First-principles data

Formula, Symmetry, Case, Functional, Remark, Result, experiment
monoclinic ordered In0.5Al1.5O3, "Cm, No. 8", -, HSE06@PBE, -, calculated band gap 4.79 eV, -
Na4HgAs2, R-3m, -, r2SCAN meta-GGA, doubtful, mean clamped-ion dielectric constant 5.844; static refractive index n(0) averaged over directions 2.417, -
trigonal Ge2Sc2O5, "P-3m1, No. 164", -, r²SCAN+rVV10, -, effective mass of electrons 0.59 m_e, -
monoclinic NaO3Cl, "P21/m, No. 11", -, SevenNet-l3i5 (machine-learned potential), doubtful: it relaxed to a cell whose proportions differ from the given one's by over 8%, V/N 15.0 Å^3/atom, NaO3Cl (P21/c): volume 14.67 Å³/atom (diffraction)
tetragonal SnTiPb2O6, "I4/m, No. 87", -, DFT-LDA, -, V/N 12.4 Å^3/atom, -
trigonal LuLaO3, "P3m1, No. 156", at p = 8 GPa, PBE0@PBE, -, calculated minimum direct band gap 7.228 eV, "LuLaO3 (Pnma): optical gap 5.6 eV (at an unstated temperature, on a single crystal)"
hexagonal TlRbTe2, "P63/mmc, No. 194", -, DFT (PBEsol), -, Voigt–Reuss–Hill shear modulus 5.36 GPa; modulus of elasticity (Hill average) 15.03 GPa; second-order elastic constant C11 30.90 GPa; second-order elastic constant C12 27.13 GPa; second-order elastic constant C13 16.94 GPa; second-order elastic constant C33 44.94 GPa, -
orthorhombic ScZr3N, "Cmcm, No. 63", -, DFT (PBE), -, formation enthalpy -0.73 eV/atom, -
CuAu-I ordered In0.5Ga0.5As, "P-4m2, No. 115", -1.5% [110] uniaxial strain, PBE+D3(BJ), -, V/N 25.9 Å^3/atom, -
trigonal Mo2TiN3, "P-3m1, No. 164", -, DFT (PBE), -, lattice parameter a 2.861 Å; c-axis lattice parameter 16.83 Å; ρ_calc 7.846 g/cm3; mean distance to the closest neighbouring atom 2.157 Å, -
orthorhombic CaCO3, "Pnma, No. 62", under biaxial strain of -1.6% in the (001) plane, r2SCAN meta-GGA, -, maximum first-shell bond length around carbon 1.293 Å; perpendicular strain ε_⊥ along the (001) normal 2.533 %, -
orthorhombic Ni2Pd3PtFe2, "Pmm2, No. 25", under biaxial strain of +1.6% in the (001) plane, DFT (PBEsol), -, maximum first-shell bond length around palladium 2.738 Å; perpendicular strain ε_⊥ along the (001) normal -1.909 %, -
trigonal BiBe2Cl, "P3m1, No. 156", -, PBE+D3(BJ), -, formation enthalpy 0.23 eV/atom, -
monoclinic Ni2PtTaSi4, "Pm, No. 6", -, revTPSS, -, DOS within ~0.2 eV of E_F 0.381 states/eV per atom, -
orthorhombic TiAl2SrO6, "Imm2, No. 44", -3% biaxial (010) strain at constant perpendicular cell length, DFT (PBE), -, mean distance to the closest neighbouring atom 1.897 Å; shortest center-to-vertex distance in the Sr coordination polyhedron 2.235 Å; maximum first-shell bond length around strontium 2.439 Å, -
tetragonal Sc2YBN4, "I4/mmm, No. 139", -, DFT (PBEsol), -, DOS within ~0.2 eV of E_F 0.033 states/eV per atom; Voigt–Reuss–Hill shear modulus 95.20 GPa; modulus of elasticity (Hill average) 240.4 GPa; second-order elastic constant C11 253.5 GPa; second-order elastic constant C12 51.06 GPa; second-order elastic constant C13 104.6 GPa, -
Ba2SrCaTi4O12, I4/mmm, -2% biaxial strain in the (110) plane, DFT-LDA, doubtful, E(ε) − E(0) 12.07 meV atom⁻¹, -
tetragonal CrHf4N5, "I4/m, No. 87", -3% biaxial (001) strain at constant perpendicular cell length, DFT (PBEsol), -, DOS within ~0.2 eV of E_F 0.326 states/eV per atom; degree of spin polarisation around E_F 0.64 %; max. atomic spin moment m_s 1.774 μ_B; avg. in-plane stress (+ = tension) -26.90 GPa, -
rhombohedral ordered In0.5Ga0.5AlS3, "R3, No. 146", -, DFT (PBEsol), -, V/N 18.5 Å^3/atom, -
Sb2STe2, -, "atomically thin sheet, biaxial in-plane strain ε = +1.2%", r2SCAN meta-GGA, -, effective mass of electrons 0.17 m_e, -
monoclinic CrMgSr3O6, "C2/c, No. 15", -, r2SCAN meta-GGA, -, max. atomic spin moment m_s 2.000 μ_B, -
monoclinic InSc2Y3N6, "Cm, No. 8", under biaxial strain of -0.75% in the (010) plane, DFT (PBEsol), -, lattice parameter a 17.01 Å; lattice constant b 3.346 Å; c-axis lattice parameter 5.745 Å; ρ_calc 5.984 g/cm3; mean distance to the closest neighbouring atom 2.295 Å; shortest center-to-vertex distance in the In coordination polyhedron 2.320 Å, -
hexagonal Pt5Ba, "P6/mmm, No. 191", under biaxial strain of -0.75% in the (0001) plane, DFT (PBE), -, V/N 19.6 Å^3/atom, -
monoclinic ordered Sn0.25Si1.25Ge0.5C, "Cm, No. 8", under biaxial strain of +0.75% in the (010) plane, SevenNet-l3i5 (machine-learned potential), -, E(ε) − E(0) 1.198 meV atom⁻¹; avg. in-plane stress (+ = tension) 1.746 GPa, -